First-principles data

At the PBEsol level, CoFe2Mn (space group I4/mmm) (remark: doubtful) shows a cell parameter a of 3.468 Å, a unit cell dimension c of 6.992 Å, a mass density of 8.908 g cm⁻³ and an average nearest-neighbor distance of 2.452 Å. At the r2SCAN level, Co3MoSiGe3 (space group P1) shows a cell parameter a of 4.668 Å, a lattice parameter b of 4.687 Å, a unit cell dimension c of 4.696 Å, a mass density of 8.384 g cm⁻³, an average nearest-neighbor distance of 2.352 Å and a minimum first-shell distance around Mo of 2.441 Å. At the PBEsol level, Pd4FeV (space group Cmmm) (remark: doubtful) shows a cell parameter a of 3.823 Å, a lattice parameter b of 11.26 Å, a unit cell dimension c of 3.834 Å, a mass density of 10.71 g cm⁻³ and an average nearest-neighbor distance of 2.608 Å. According to HSE06, Pb3SnSeTe2S (space group Pmm2) (Pmm2 order with 62% unlike pairs) has a cell parameter a of 4.401 Å, a lattice parameter b of 6.276 Å, a unit cell dimension c of 9.244 Å, a mass density of 7.198 g cm⁻³ and an average nearest-neighbor distance of 2.987 Å. According to HSE06+D3, C14H14Cl2HgN2O (space group P-1) has a cell parameter a of 7.994 Å, a lattice parameter b of 9.243 Å, a unit cell dimension c of 10.43 Å, a mass density of 2.170 g cm⁻³ and an average nearest-neighbor distance of 1.253 Å. As measured, it has a = 7.972, b = 9.355, c = 10.602 Å (single crystal, 293 K, single-crystal X-ray diffraction, on the paper's own axes). According to r2SCAN, Ta3Nb2Rh (space group P4/mmm) has a cell parameter a of 3.267 Å, a unit cell dimension c of 9.713 Å, a mass density of 13.32 g cm⁻³, an average nearest-neighbor distance of 2.813 Å, a minimum first-shell distance around Nb of 2.829 Å and a distance from Nb to its farthest first-shell neighbor of 3.315 Å. At the r2SCAN level, Ir2FeHf3 (space group P4/mmm) (-2.4% biaxial strain in the (001) plane) shows a cell parameter a of 3.147 Å, a unit cell dimension c of 9.954 Å, a mass density of 16.43 g cm⁻³, an average nearest-neighbor distance of 2.748 Å, a minimum first-shell distance around Hf of 2.717 Å and a distance from Hf to its farthest first-shell neighbor of 3.419 Å. According to r2SCAN, La2PdAs2 (space group P63/mmc) (at 1.5 GPa) has a cell parameter a of 4.379 Å, a unit cell dimension c of 15.04 Å, a mass density of 7.105 g cm⁻³, an average nearest-neighbor distance of 2.864 Å, a minimum first-shell distance around Pd of 2.528 Å and a distance from Pd to its farthest first-shell neighbor of 2.528 Å. At the r2SCAN level, SnHg2SiAs4 (space group I-42m) shows a cell parameter a of 5.858 Å, a unit cell dimension c of 12.27 Å, a mass density of 6.687 g cm⁻³ and an average nearest-neighbor distance of 2.486 Å. According to r2SCAN, HgCdBeS3 (space group P3m1) has a cell parameter a of 3.906 Å, a unit cell dimension c of 9.881 Å, a mass density of 5.318 g cm⁻³ and an average nearest-neighbor distance of 2.316 Å. According to PBEsol, CoCaSb2 (space group P4/nmm) (at 4 GPa) has a cell parameter a of 4.203 Å, a unit cell dimension c of 9.494 Å, a mass density of 6.782 g cm⁻³, an average nearest-neighbor distance of 2.767 Å, a minimum first-shell distance around Sb of 2.486 Å and a distance from Sb to its farthest first-shell neighbor of 3.218 Å. According to r2SCAN, CoZnMg2F8 (space group P-1) has a cell parameter a of 4.658 Å, a lattice parameter b of 5.575 Å, a unit cell dimension c of 5.576 Å, a mass density of 4.033 g cm⁻³, an average nearest-neighbor distance of 1.984 Å and a minimum first-shell distance around Co of 1.998 Å.